1. Zr2CO [P4/mmm]: HSE theoretical electronic band gap 0.0 eV
2. Al5AuLa [P4/mmm]: N12-SX theoretical electronic band gap 0.0 eV
3. Co2TaTiGe2 [P4mm]: DFT-LDA theoretical electronic band gap 0.0 eV
4. Mo6Ta4TiZr [C2/m]: optPBE-vdW theoretical electronic band gap 0.0 eV
5. HfRuBr6 [P-31m]: HSE06+D3 theoretical electronic band gap 3.1 eV
6. TaTi3Mo4 [Pmm2], on the lattice of TaW3Mo4: HSE theoretical electronic band gap 0.0 eV
7. In2Al3GaAs4Sb2 [Cm]: DFT-LDA theoretical electronic band gap 0.0 eV
8. GaKTe2 [I-42d]: BEEF-vdW theoretical electronic band gap 1.2 eV
9. GaIn3Se3S [R3m], at 1 GPa: B3PW91 theoretical electronic band gap 1.5 eV
10. InNdOSe2 [P4/nmm]: PBEsol+SOC theoretical electronic band gap 0.0 eV
11. ZnSrO2 [Pnma]: DD-r2SCANH theoretical electronic band gap 5.0 eV [expt.: ZnSrO2 (Pnma): band gap 3.95 eV (nanostructure, optical absorption edge)]
12. Zr2Pt2GaSb [I-42d]: HSE theoretical electronic band gap 1.4 eV